First-principles data

- AgInTe2 (I-42d), +2.25% uniaxial strain along [110]: MS-PBEl computed E_g 0.20 eV; vs experiment: unstrained AgInTe2 (I-42d): band gap 0.96 eV
- Cd₂RuSc₂ (I4/mmm), at the lattice parameters of Sc₂RuZn₂: r2SCAN (remark: without LO-TO splitting) highest Γ-point phonon frequency 340 cm⁻¹
- ordered Mg₀.₆Zn₀.₄S₀.₂Te₀.₈ (Cm): PET-MAD-S 1.6 (machine-learned potential) average volume per atom 29.2 Å^3/atom
- CaCoIrSi₂ (I-4m2): LDA ΔE_f -0.86 eV per atom
- Ag₄LaZn (Cmmm): HSE06 average volume per atom 21.1 Å^3/atom
- ordered Ga₀.₅Al₀.₅N (R-3m), ε_[11-20] = +1.6%, uniaxial: r2SCAN lowest Γ-point phonon frequency excluding acoustic modes (imaginary reported as negative) 180.1 cm⁻¹, orientation-averaged phonon thermal conductivity at room temperature 17.66 W m-1 K-1, lattice thermal conductivity perpendicular to the c axis at room temperature 17.41 W m-1 K-1, c-axis lattice thermal conductivity at room temperature 18.16 W m-1 K-1, average κ_L at room temperature (isotopically pure) 17.78 W m-1 K-1
- AuBi₂Ni (P-3m1): HSE06 ΔE_f -0.06 eV per atom
- Rb2VMnF6 (Fm-3m): PBEsol+SOC maximum spin magnetic moment on a single atom 4.488 μ_B, largest single-atom μ_orb (magnitude) 0.045 μ_B
- Al₂S₄Zn (R-3m): r2SCAN+D3(BJ) ΔE_f -1.17 eV per atom
- half-Heusler AsIrTi: PET-OMAD-S (machine-learned potential) lowest Γ-point phonon frequency excluding acoustic modes (imaginary reported as negative) 189.5 cm⁻¹
- Cu₄PtTi (F-43m): r2SCAN ρ_calc 10.88 g cm⁻³, average distance from each atom to its closest neighbor 2.511 Å, lattice constant a 6.721 Å, Pt-site bond length averaged over the 16 nearest neighbours 2.817 Å
- Sr2AuGa3 (P-6m2): PBEsol lowest Γ-point phonon frequency excluding acoustic modes (imaginary reported as negative) 58.34 cm⁻¹, e-ph resistivity at room temperature (I ∥ ab) 37.18 uOhm cm, c-axis ρ_e-ph at room temperature 41.23 uOhm cm, electron-phonon interaction constant lambda 0.618, mean free path of electrons at room temperature 4.122 nm
- Cu₄Pd (I4/m), ε_[001] = +1.5%, uniaxial: r2SCAN average Poisson strain -0.617 %
- Co3CuAl4 (P4/mmm): optPBE-vdW lowest Γ-point phonon frequency excluding acoustic modes (imaginary reported as negative) 108.2 cm⁻¹
- S₂Te (C2), under 4 GPa: r2SCAN+rVV10 lattice constant a 7.086 Å, b 3.900 Å, unit-cell edge length c 4.976 Å, ρ_calc 4.630 g cm⁻³, average distance from each atom to its closest neighbor 2.220 Å, d_min(S–first shell) 2.076 Å
- HfN₂STi (I4mm): r2SCAN computed smallest valence-to-conduction band gap at the same k-point 1.046 eV
- wurtzite CdS (P63mc), +2% uniaxial strain along [0001]: HSE06 computed E_g 2.14 eV; vs experiment: unstrained CdS (hexagonal, P63mc): band gap 2.42 eV
- Al₂AuNb (P4/mmm): revTPSS average DOS within approximately ±0.2 eV of the Fermi level 0.367 states/eV per atom, Fermi-surface average of v_F 4.887 10⁵ m/s
- CdF₆Rh (R-3): HSE06 maximum spin magnetic moment on a single atom 0.688 μ_B
- Ta3Ru (P4/mmm): vdW-DF-cx ΔE_f -0.26 eV per atom
- AgBr₂Cl₂Cu (C2): LDA (remark: not the ground state) total magnetic moment per atom 0.00 μB per atom
- BeP₂Si (I-42d): r2SCAN mean electronic dielectric constant ε_∞ 8.680, zero-frequency electronic refractive index (directional average) 2.946
- B₂NP (P-4m2): LDA (VWN) hole effective mass (harmonic mean over directions) 0.275 m₀
- BCo₂ (I4/mcm), -0.8% (001) biaxial strain: HSE06 average volume per atom 8.6 Å^3/atom; vs experiment: unstrained BCo2 (I4/mcm): volume 8.85 Å³/atom (diffraction)